Ag2CdPbS2Se2 [Fmm2] was studied in DFT-PBEsol (remark: without LO-TO splitting), where its highest phonon wavenumber at q = 0 (without LO–TO splitting) equals 265 cm-1.
tetragonal Ir5Ag2 [I4/mmm] was studied in DFT-PBEsol (remark: without LO-TO splitting), where its highest phonon wavenumber at q = 0 (without LO–TO splitting) equals 208 cm-1.
Within DFT-PBEsol, cubic BAs (P = 12 GPa) is found to have a mean electronic dielectric constant ε∞ of 9.615, an orientationally averaged refractive index in the long-wavelength limit of 3.101 and an optical birefringence (extraordinary minus ordinary) of 0.000. As measured, BAs (F-43m) at ambient pressure has a refractive index of 3.04 (at 908 nm, Fabry-Perot interference).
hexagonal AlTi4MgC2 [P-6m2] was studied in SOGGA, where its E_f equals -0.62 eV per atom.
rhombohedral MgCaSe2 [R3m] was studied in GLLB-SC, where its CBM effective mass equals 0.73 m0.
monoclinic In2C3 [C2/m] was studied in optPBE-vdW, where its E_f equals 0.74 eV per atom.
monoclinic AlInS2 [C2/c] (lattice fixed to that of InAlSe2) was studied in DFT-HSE06, where its calculated direct band gap equals 1.474 eV.
cubic Cu3PSe4 [P-43m] ((001) in-plane biaxial strain of +1%) was studied in SevenNet-l3i5 (machine-learned potential), where its V/N equals 21.1 Å^3/atom. When unstrained Cu3PSe4 (Pmn21) is measured, the volume is 20.39 Å³/atom (diffraction).
Within DFT (LDA), tetragonal AlPtRuTi [P4mm] is found to have a V/N of 13.9 Å^3/atom.
Within DFT-PBEsol, Al2CO [I-42d] is found to have a static dielectric constant ε0 of 11.5.
Within rev-vdW-DF2, monoclinic TaMg2N3 [C2/c] is found to have a CBM effective mass of 0.60 m0.
CoGa2 [P4/mmm] was studied in rMGGAC, where its near-Fermi-level density of states (DOS, window half-width ≈ 0.2 eV) equals 0.510 states/eV per atom and its avg. Fermi velocity vF equals 5.584 10⁵ m/s.
orthorhombic Ga2MgS4 [Cmcm] was studied in DFT-r2SCAN, where its E_f equals -0.87 eV per atom.
hexagonal InCuHf [P6_3/mmc] was studied in DFT-PBEsol, where its V/N equals 17.7 Å^3/atom.
Within DFT-HSE06, HfCrSi2C4 [P3m1] is found to have a V/N of 11.9 Å^3/atom.
Within AM05, MgTe [Pmmn] is found to have a calculated band gap of 2.36 eV. Experimentally, MgTe (phase not stated) has a band gap of 3.49 eV.
Within AM05, tetragonal AlNi2Mg [P4/mmm] (uniaxial [110] strain of +1.5%) is found to have a V/N of 12.8 Å^3/atom.
Within MACE-MPA-0 (machine-learned potential), tetragonal Zn2Cu3V [P4/mmm] is found to have a highest zone-center phonon frequency of the computed cell of 231.3 cm-1.
Within DFT-r2SCAN, monoclinic Os2Ca2Si2C [C2/m] is found to have a V/N of 17.4 Å^3/atom.
Within PBEsol+SOC, tetragonal InScEr2O [P4/mmm] is found to have a magnetic moment per atom of 0.88 μB per atom.
orthorhombic Al3Ni5 [Cmmm] ((010) in-plane biaxial strain of +3%) was studied in WC, where its near-Fermi-level density of states (DOS, window half-width ≈ 0.2 eV) equals 0.465 states/eV per atom.
tetragonal CuNiRh [P4mm] was studied in BEEF-vdW, where its V/N equals 12.7 Å^3/atom.
rhombohedral TaTe2H [R3m] was studied in r²SCAN+D3(BJ), where its lowest zone-center optical phonon frequency (negative if imaginary) equals 113.0 cm-1.
Within PET-MAD-S 1.6 (machine-learned potential), orthorhombic PtMo2Ti [Ama2] (remark: without LO-TO splitting) is found to have a highest phonon wavenumber at q = 0 (without LO–TO splitting) of 297 cm-1.
Within DFT-r2SCAN, Ag2CdGeSeTe3 [Cm] (+2% uniaxial strain along [100]) is found to have a lattice constant a of 8.953 angstrom, a unit-cell parameter b of 8.891 angstrom, a lattice parameter c of 7.605 angstrom, a mass density of 5.800 g/cm3, a mean nearest-neighbour (NN) spacing of 2.592 angstrom and a minimum first-shell distance around Se of 2.413 angstrom.
Within DFT-PBEsol, orthorhombic Ir2CuCr3Zr6 [Cmmm] is found to have a lowest zone-center optical phonon frequency (negative if imaginary) of 80.95 cm-1.
Within DFT-r2SCAN, rhombohedral ZnCu2Sr [R-3m] is found to have a mass density of 5.648 g/cm3, a mean nearest-neighbour (NN) spacing of 2.603 angstrom, a lattice constant a of 4.253 angstrom, a lattice parameter c of 15.77 angstrom and a mean bond length between the Cu site and its 7 nearest neighbours of 2.580 angstrom.
orthorhombic In2ScYN4 [Pmm2] (uniaxial [001] strain of -2%) was studied in rev-vdW-DF2, where its calculated band gap equals 1.49 eV.
Within rigid-ion Morse (force field), monoclinic Al2SrO4 [C2] (under biaxial strain of +1.5% in the (010) plane, other dimensions fixed) is found to have a strain energy Es of 2.980 meV per atom and an average of the two in-plane principal stresses (tension taken as positive) of 2.325 GPa.
Ba2CoAgC [P4/mmm] was studied in DFT-PBEsol, where its E_f equals 0.08 eV per atom.
rhombohedral RhAgSe2 [R-3m] was studied in MS0, where its V/N equals 19.3 Å^3/atom.
Within AM05, orthorhombic Ti4CN3 [Cmmm] is found to have a near-Fermi-level density of states (DOS, window half-width ≈ 0.2 eV) of 0.360 states/eV per atom.